Ni<sub>2</sub>Ti<sub>2</sub>N<sub>3</sub>F<sub>3</sub> (#146) | DFT-PBE | average volume per atom: 11.5 A^3/atom
cadmium thiogallate (#227), +1.2% strain applied along the [001] axis | MACE-MPA-0+D3(BJ) (machine-learned potential) | average volume per atom: 19.9 A^3/atom [observed: unstrained CdGa2S4 (I-4): volume = 22.37 Å³/atom (diffraction)]
Y<sub>3</sub>Al<sub>2</sub> (#136), +2.4% strain applied along the [001] axis | SevenNet-l3i5 (machine-learned potential) (remark: doubtful: this method may have relaxed the cell to another structure than the given one) | average volume per atom: 26.3 A^3/atom
PbGe<sub>3</sub>Se<sub>4</sub> (#6), (001) biaxial strain, ε = +3% | r²SCAN+rVV10 | average volume per atom: 26.0 A^3/atom
Ge (Ia-3) | Tersoff (force field) | average volume per atom: 21.0 A^3/atom [observed: Ge (Fd-3m): volume = 22.64 Å³/atom (298 K, diffraction)]
MoSSe (P63mc) | GFN1-xTB (tight binding) (remark: doubtful: it relaxed to a cell whose proportions differ from the given one's by over 8%) | average volume per atom: 18.9 A^3/atom
carbon (#227), +4.5% strain applied along the [001] axis | DFT-PBEsol | average volume per atom: 5.8 A^3/atom [observed: unstrained C (Fd-3m): volume = 5.67 Å³/atom (303 K, diffraction)]
ordered GeS0.25Se0.25Te0.5 (#12), P = 2 GPa | DFT (LDA) | average volume per atom: 21.8 A^3/atom
RuNiSi<sub>4</sub> (#166), pressure: 2.5 GPa | DFT-r2SCAN | average volume per atom: 13.7 A^3/atom
Hf<sub>3</sub>VWC<sub>5</sub> (#160) | DFT-r2SCAN | average volume per atom: 11.2 A^3/atom
Sc<sub>3</sub>AlO<sub>6</sub> (#8), -0.8% strain applied along the [010] axis | DFT-PBE | average volume per atom: 11.5 A^3/atom
Sc2O3 (R3m) | DFT-PBE | average volume per atom: 12.6 A^3/atom [observed: Sc2O3 (Ia-3): volume = 11.89 Å³/atom (296 K, diffraction)]
CuIn<sub>5</sub>S<sub>4</sub>Se<sub>4</sub> (#35), -1.5% strain applied along the [010] axis | PET-OMat-S+D3(BJ) (machine-learned potential) | average volume per atom: 25.6 A^3/atom
WO3 (Pm-3m) | DFT-PBEsol | average volume per atom: 13.7 A^3/atom [observed: WO3 (P21/c): volume = 13.24 Å³/atom (diffraction)]
iron (#227) | PET-OMat-S (machine-learned potential) | average volume per atom: 12.0 A^3/atom [observed: Fe (Im-3m): volume = 11.76 Å³/atom (298 K, diffraction)]
V<sub>5</sub>CN<sub>4</sub> (#166), (11-20) biaxial strain, ε = +1% | DFT-PBEsol | average volume per atom: 8.6 A^3/atom
Ti<sub>2</sub>CoCu (#123), (100) biaxial strain, ε = +0.5% | PET-OMat-S (machine-learned potential) | average volume per atom: 13.8 A^3/atom
B2 nickel monoaluminide | PET-OMAD-S (machine-learned potential) | average volume per atom: 11.7 A^3/atom [observed: volume = 11.96 Å³/atom (diffraction)]
GeSi<sub>3</sub>O<sub>8</sub> (#12) | SevenNet-l3i5 (machine-learned potential) | average volume per atom: 8.4 A^3/atom
MgHgH<sub>3</sub>F (#38), pressure: 2 GPa | MACE-MPA-0 (machine-learned potential) | average volume per atom: 12.0 A^3/atom
wurtzite BP (P63mc), -3% uniaxial strain along [11-20] | MACE-MPA-0 (machine-learned potential) | average volume per atom: 11.6 A^3/atom [observed: unstrained BP (F-43m): volume = 11.68 Å³/atom (diffraction)]
TiWAl<sub>6</sub> (#123), (001) biaxial strain, ε = -2.4% | DFT-PBE | average volume per atom: 14.8 A^3/atom
InGaS<sub>2</sub> (#160) | PBE+D3(BJ) | average volume per atom: 23.6 A^3/atom
SnSi<sub>5</sub> (#156), (0001) biaxial strain, ε = +2.4% | DFT-r2SCAN | average volume per atom: 23.2 A^3/atom